Computed values

zinc-blende magnesium oxide / DFT (r2SCAN) (remark: without LO-TO splitting) / maximum zone-center phonon frequency (no LO-TO splitting) 516 cm-1; vs observed: MgO (rocksalt, Fm-3m): highest zone-centre phonon = 396 cm⁻¹ (single crystal, 300 K, infrared spectroscopic ellipsometry)
Zn2SSe in No. 115 / GW (G₀W₀@PBE) / computed energy band gap 2.8 eV
HfSi2N4 in No. 160 / hybrid DFT (HSE06) / computed energy band gap 3.5 eV
InGa3Se3S in No. 156, +1.5% uniaxial strain along [0001], other dimensions held / PBE+D3(BJ) / lowest ω_opt(Γ) (< 0 if imaginary) 16.43 cm-1